| Formula | Space group | Case | Method | Remark | Result | measured |
|---|---|---|---|---|---|---|
| cubic strontium ferrate(IV) | - | La replacing Sr, with 14.3% lanthanum | PBE | - | mean density of states in a window of roughly ±0.4 eV centred on E$_{F}$ 0.275 states/eV per atom; near-E$_{F}$ spin polarization -36.13 %; total magnetic moment per cell 23.83 Bohr magnetons; largest on-site spin moment 2.830 Bohr magnetons | - |
| BaZn2Ga2 | P4/nmm | (100) surface, 6.8 Å film | PBE | - | electron work function 3.19 eV | - |
| C40 tantalum disilicide | - | (0001) surface plane, d$_{slab}$ = 8.7 Å | PBE | - | mean density of states in a window of roughly ±0.2 eV centred on E$_{F}$ 0.736 states/eV per atom | - |
| ScAlN2 | R-3m | (10-10) surface, 5.3 Å film | RPBE | - | EA 3.86 eV | - |
| ordered Mg$_{0.5}$Zn$_{0.5}$O | I2$_{1}$2$_{1}$2$_{1}$, orthorhombic | Ga replacing Zn, (100)-oriented, in-plane biaxial strain of -1%, 1 of 8 sites doped | PBEsol | doubtful | ΔE$_{sub}$ 0.10 eV | - |
| ordered In$_{0.75}$Ga$_{0.25}$Sb | Cm, monoclinic | (010) surface plane, d$_{slab}$ = 11.6 Å | PBE | - | average distance from each atom to its closest neighbor 2.776 Å; slab thickness between the outermost nuclei 9.985 Å; min. internuclear distance 2.675 Å | - |
| beta-antimony dioxide | - | (001) surface plane, d$_{slab}$ = 6.5 Å | PBEsol | - | electron work function 5.19 eV | - |
| NiPdPt$_{4}$Ge$_{3}$ | Pm, monoclinic | - | PBE | - | ΔE$_{f}$ -0.37 eV/atom | - |
| carborundum (SiC) | P6$_{3}$/mmc, hexagonal | - | PBEsol | - | average volume per atom 8.3 Å³ per atom | SiC (R3m): volume 10.35 Å³/atom (diffraction) |
| ordered InSe$_{0.5}$S$_{0.5}$ | Pmn2$_{1}$, orthorhombic | - | PBEsol | - | average volume per atom 24.4 Å³ per atom | - |
| ZnBi$_{2}$O$_{6}$ | P4$_{2}$/mnm, tetragonal | (001) surface plane, d$_{slab}$ = 5.0 Å | PBE | - | E$_{surf}$ 1.44 J m⁻² | - |
| Au3Cd | Pm-3m | - | PBE | doubtful | average Fermi velocity 11.23 10⁵ m/s | - |
| ordered Sn$_{0.5}$Ge$_{0.5}$S | P2$_{1}$/m, monoclinic | two-dimensional crystal, 1 ML | rev-vdW-DF2 | - | average distance from each atom to its closest neighbor 2.500 Å; height difference Δz between the highest and lowest atoms 8.271 Å; lattice parameter along the a axis 3.866 Å; b-axis length 4.299 Å | - |
| WZ indium monophosphide | - | neutral vacancy on the In sublattice, 36-atom supercell | PBE | - | average outward displacement of the defect's nearest neighbors -0.131 Å; largest atomic shift in the host crystal 0.162 Å | - |
| TaNb$_{2}$C$_{3}$ | I4/mmm, tetragonal | - | WC | - | mean density of states in a window of roughly ±0.2 eV centred on E$_{F}$ 0.306 states/eV per atom | - |
| NiFe | P-6m2 | (11-20) surface, 7.4 Å film | r2SCAN+rVV10 | - | mean density of states in a window of roughly ±0.2 eV centred on E$_{F}$ 0.744 states/eV per atom; near-E$_{F}$ spin polarization -59.44 %; largest on-site spin moment 3.144 Bohr magnetons | - |
| HfZrS4 | P21/m | sheet, 1 layer | r2SCAN+rVV10 | - | hole conductivity effective mass (directional harmonic mean) 0.269 m_0 | - |
| alpha-tungstia | P4/ncc, tetragonal | (100) surface plane, d$_{slab}$ = 7.9 Å | HSE06 | - | EA 6.24 eV | WO3 (P21/c): electron affinity 6.4 eV |
| B1 lead monotelluride | - | As replacing Te, 1 in every 16 substituted | rev-vdW-DF2 | doubtful | ΔE$_{sub}$ 1.32 eV | - |
| InSb$_{3}$Se$_{3}$Te$_{3}$ | Pm, monoclinic | two-dimensional crystal, 1 ML | r2SCAN+rVV10 | doubtful | ionization potential 5.41 eV | - |
| HfZrSe4 | P21/m | - | PBE+D3(BJ) | - | lattice parameter along the a axis 8.839 Å; b-axis length 3.729 Å; cell length c 8.846 Å; density 6.684 g/cc; average distance from each atom to its closest neighbor 2.671 Å; β angle of the conventional unit cell 93.62 degrees | - |
| magnesium monoxide (MgO) | - | - | r2SCAN | - | ΔE$_{f}$ -2.97 eV/atom | formation enthalpy -601.7 kJ/mol (298 K, Kubaschewski thermochemical tables) |
| beta-copper(II) diphosphate | C2/m, monoclinic | (110) surface plane, d$_{slab}$ = 15.6 Å | PBE | - | electron work function 6.54 eV | - |
| InAlO3 | R3m | (11-20) surface, 11.5 Å film | r2SCAN | - | ionization potential 6.67 eV | - |